First-principles data

Cd1 Hg1 S3 Se1 Zn2 [Amm2, #38], +1.5% biaxial strain in the (100) plane by HSE06 → volume per atom 23.9 Å³ per atom
YCrF6 [R-3] by HSE06 → volume per atom 16.9 Å³ per atom
ordered Ga0.5Al0.5N [P4/nmm, #129], at 5 GPa by PBEsol → volume per atom 8.7 Å³ per atom
Au1 Sc4 Zn3 [P4/mmm, #123] by PET-MAD-S 1.6 (machine-learned potential) → volume per atom 18.8 Å³ per atom
η-Ti3N2 [R-3m], at 4.5 GPa by r²SCAN → volume per atom 10.9 Å³ per atom
ordered AlAs0.75Sb0.25 [P-4m2, #115] by GFN1-xTB (tight binding) → volume per atom 22.6 Å³ per atom
Cd1 Hg1 S1 Te1 [R3m, #160] by PBEsol → volume per atom 29.4 Å³ per atom
CuPbSb [P213] by HSE06 → volume per atom 24.3 Å³ per atom
Ba1 Lu4 O8 Pb1 [Amm2, #38], +1.5% biaxial strain in the (001) plane by CHGNet 0.3.0 (machine-learned potential) → volume per atom 15.1 Å³ per atom
Hf2GeN4 [I-42d], +1.2% uniaxial strain along [001] by r2SCAN+D3(BJ)-ATM+SOC → volume per atom 12.7 Å³ per atom
Be3 Hg3 Se4 Te2 [P3m1, #156] by HSE06 → volume per atom 24.7 Å³ per atom
hcp copper by EAM (force field) → volume per atom 12.0 Å³ per atom [observed: Cu (Fm-3m): volume 11.50 Å³/atom (diffraction)]